First-principles data

With PBEsol, we obtain for Rh₂LaAsP (I4mm) an electron-phonon resistivity at 300 K of 76 μΩ cm.
Calculations on Cs4TlF5 (I4) with r2SCAN+D4 yield a wavenumber of the lowest-lying optical phonon at the Brillouin zone centre (negative if imaginary) of 35.31 cm^-1, a mean electronic dielectric constant ε∞ of 2.529, a direction-averaged n(0) of 1.590 and a ne − no of 0.002.
With r2SCAN+D3(BJ), we obtain for β-BeO a low-frequency dielectric constant of 7. Experiment gives BeO (P63mc) a static permittivity of 6.8 (99.5% BeO ceramic).
With PBEsol, we obtain for β-SnTe (remark: doubtful; without LO-TO splitting) an ω_max(Γ) of 23 cm^-1. In experiments on SnTe (Fm-3m), the zone-centre TO phonon is 3.2 meV (rock salt, 4 K).
Calculations on the Mg-Y-Pt compound MgYPt₂ (P4/mmm) with PBEsol (remark: doubtful) yield a c-axis unscreened plasma energy of 4.048 eV.
With rMS-RPBEl, we obtain for Ca₅MgSe₆ (calcium magnesium selenide) (Cm) an average electron effective mass of 0.33 m0.
With PET-OMAD-S+D3(BJ) (machine-learned potential), we obtain for LuInN₂ (lutetium indium nitride) (I4₁/amd) an incompressibility of 189 GPa.
Calculations on Ir₂CaSiGe (I4mm) with SevenNet-l3i5 (machine-learned potential) yield a c44 of 43.99 GPa, a ν_VRH of 0.323, a polycrystalline longitudinal elastic wave velocity vl of 4.416 km/s, a S-wave velocity of the polycrystalline material of 2.259 km/s and a Debye temperature from elastic constants of 288.7 K.
Calculations on h-BN (P6₃/mmc) ([112̄0]–[11̄00] shear strain: +3%) with rVV10 yield a wavenumber of the lowest-lying optical phonon at the Brillouin zone centre (negative if imaginary) of 48.01 cm^-1.
Calculations on TaV₂MoO₆ (tantalum vanadium molybdenum oxide) (R3) (pressure: 2.5 GPa) with SevenNet-l3i5 (machine-learned potential) (remark: without LO-TO splitting) yield an ω_max(Γ) of 693 cm^-1.
Calculations on Ti3Ni2Ga (P4/mmm) with PBEsol yield a mean atomic volume of 14 Å³ per atom.
With HSE06, we obtain for WMoPt2 (I4/mmm) a DOS near EF (about ±0.2 eV) of 0.540 states/eV per atom and a ⟨vF⟩ of 4.302 10⁵ m/s.
Calculations on the Cr-Sn compound CrSn₂ (I4/mmm) with HSE06 yield a computed band gap Eg of 0.5 eV.
With PBEsol, we obtain for Heusler InCu₂Sc (Fm3̄m) (-2% (001) biaxial strain) (remark: without LO-TO splitting) an ω_max(Γ) of 247 cm^-1.
With PBEsol, we obtain for TiPtPd2 (P4/mmm) (on the lattice of HfPtPd2) a DOS near EF (about ±0.2 eV) of 0.496 states/eV per atom, a ⟨vF⟩ of 2.118 10⁵ m/s, an intraband plasma frequency ωp (isotropic average) of 2.486 eV, a basal-plane Drude plasma energy ħω_p of 2.545 eV, a c-axis unscreened plasma energy of 2.361 eV and a direction-averaged resistivity scaling figure of merit (ρ0λ) of 38.46 10⁻¹⁶ Ω m².
With r²SCAN, we obtain for Ca₃CdO₄ (calcium cadmium oxide) (Pmmm) (under biaxial strain of -1.5% in the (001) plane, other dimensions fixed) (remark: without LO-TO splitting) an ω_max(Γ) of 478 cm^-1.
Calculations on the Al-Cu compound AlCu (P6/mmm) with HSEsol (remark: doubtful: differences from other cells or methods may come from unequal k-meshes, smearings or other settings; without LO-TO splitting) yield an ω_max(Γ) of 354 cm^-1.
With PBEsol, we obtain for triclinic V₂Mg₂O₇ (-1% (010) biaxial strain) (remark: without LO-TO splitting) an ω_max(Γ) of 1029 cm^-1.
Calculations on TiW₂S₅Te (Cm) with B3LYP+SOC yield a computed band gap Eg of 0.9 eV.
Calculations on Cd₅S₃Se₂ (I4̄m2) (uniaxial strain ε = +2% along [001]) with PBEsol yield a computed minimum direct band gap of 0.673 eV.
With DD-RSH-CAM+SOC, we obtain for RuC₄O₄ (Ibam) a computed minimum direct band gap of 4.307 eV.
Calculations on the Sr-Ca-Rh-Ga compound SrCaRhGa (R3m) with HISS+SOC yield a computed band gap Eg of 0.0 eV.
Calculations on the Ba-Sr-Mg compound Ba₂SrMg (P4/mmm) (cell parameters taken from Ba₂SrZn) with HSE06 (remark: doubtful) yield a ⟨vF⟩ of 2.181 10⁵ m/s.
Calculations on AlRaO₆I (P312) with PBEsol yield a c13 of 50.84 GPa, a c33 of 134.4 GPa, a c44 of 37.62 GPa, a ν_VRH of 0.295, a polycrystalline longitudinal elastic wave velocity vl of 5.170 km/s and a S-wave velocity of the polycrystalline material of 2.786 km/s.
With LDA, we obtain for GaLaOSe₂ (Pbcm) a computed band gap Eg of 1.6 eV.
Calculations on MoCuO₄-III (-4.5% (010) biaxial strain) with r²SCAN (remark: not the ground state; doubtful: two programs disagree under PBEsol) yield an a of 4.533 Å. In the lab, MoCuO4 (P-1) shows a = 4.737, b = 4.872, c = 5.864 Å (crystal structure determination, on the paper's own axes).
Calculations on the Ca-Pd-Au compound Ca₂PdAu (Fm3̄m) (-1% (110) biaxial strain) with r²SCAN yield a wavenumber of the lowest-lying optical phonon at the Brillouin zone centre (negative if imaginary) of 53.40 cm^-1.
Calculations on the Y-Al-Ag compound Y₂AlAg (Fm3̄m) with WC yield a DOS near EF (about ±0.2 eV) of 0.853 states/eV per atom and a ⟨vF⟩ of 2.631 10⁵ m/s.
With Stillinger-Weber (force field), we obtain for Cd₄ZnHgSe₆ (cadmium zinc mercury selenide) (P1) a S-wave velocity of the polycrystalline material of 2.176 km/s and a Debye temperature from elastic constants of 240.9 K.
Calculations on Ti₂TaSiC₄ (P3m1) (uniaxial strain ε = -0.8% along [0001]) with r²SCAN yield a mean atomic volume of 13 Å³ per atom.
With rev-vdW-DF2, we obtain for Pb4PtS4Se (R-3m) (remark: doubtful) a DOS near EF (about ±0.2 eV) of 0.335 states/eV per atom.
Calculations on KCrO₂ (potassium chromium oxide) (Cmcm) with r²SCAN yield a total magnetic moment per atom of 0.0 μ_B/atom.